| formula | symmetry | system | theory | atomic volume [Å3/atom] | experiment |
|---|---|---|---|---|---|
| Ge2SeSn4Te5 | P3m1 | biaxially strained by -1.5% in the (0001) plane | SevenNet-0 (machine-learned potential) | 30.4 | - |
| cubic CdF2 | - | - | revPBE | 14.1 | volume 13.03 Å³/atom (diffraction) |
| cadmium mercury telluride (Cd6HgTe7) | R3m | - | Stillinger-Weber (force field) | 33.9 | - |
| CuSnO2 | P4mm | - | DFT-LDA | 14.6 | - |
| Ge3Si3N8 | Pm | - | PET-OMat-S+D3(BJ) (machine-learned potential) | 11.4 | - |
| Cd3Zn3S5Te | P3m1 | - | PET-OMat-S (machine-learned potential) | 24.5 | - |
| yttrium scandium indium nitride (Y2Sc2InN5) | C2/m | - | DFT (PBEsol) | 12.7 | - |
| lithium thallium indium fluoride (LiTl2InF6) | Fm-3m | - | PET-OMAD-S (machine-learned potential) | 14.7 | - |
| tin antimonide (Sn3Sb) | Pmmm | - | DFT (PBEsol) | 28.1 | - |
| MoSSe | P-6m2 | - | PBE+D3(BJ) | 18.4 | - |
| ordered GaSb0.8As0.2 | I-4m2 | - | rSCAN | 27.7 | - |
| iron cobalt boride (FeCoB2) | P21/m | biaxially strained by +1.2% in the (010) plane | PET-OMat-S (machine-learned potential) | 8.0 | - |
| CsSn4As3 | P4/mmm | - | DFT-LDA | 30.3 | - |
| Ni | Im-3m | - | MEAM (force field) | 10.9 | Ni (Fm-3m): volume 10.94 Å³/atom (293 K, diffraction) |
| awaruite (FeNi3) | - | biaxially strained by +1.6% in the (110) plane | DFT (PBEsol) | 10.8 | unstrained FeNi3 (Pm-3m): volume 11.14 Å³/atom (diffraction) |
| KCo2In9 intermetallic | P6/mmm | biaxially strained by +3% in the (10-10) plane | DFT (r2SCAN) | 24.4 | unstrained KCo2In9 (P6/mmm): volume 23.63 Å³/atom (293 K, diffraction) |
| silver aluminum sulfide (AgAlS2) | P3m1 | - | DFT (PBEsol) | 17.9 | volume 18.14 Å³/atom (diffraction) |
| ordered GaTe0.25Se0.75 | P3m1 | biaxially strained by +1% in the (0001) plane | PBE+D3(BJ) | 26.2 | - |
| BaK3 intermetallic | Fm-3m | - | PW91 | 70.5 | - |
| rhombohedral perovskite GaLaO3 | - | biaxially strained by +1.2% in the (0001) plane | DFT (PBE) | 12.4 | unstrained GaLaO3 (R-3c): volume 11.91 Å³/atom (diffraction) |
| indium arsenide (InAs) | P4/mmm | - | DFT (PBEsol) | 23.0 | InAs (F-43m): volume 27.79 Å³/atom (diffraction) |
| Co3Pd intermetallic | C2/m | biaxially strained by +1.5% in the (001) plane | MEAM (force field) | 12.4 | - |
| V5Mn2B7 | Cmmm | - | DFT (PBE) | 9.9 | - |
| Ga2AsSb | R3m | - | DFT (PBEsol) | 25.6 | - |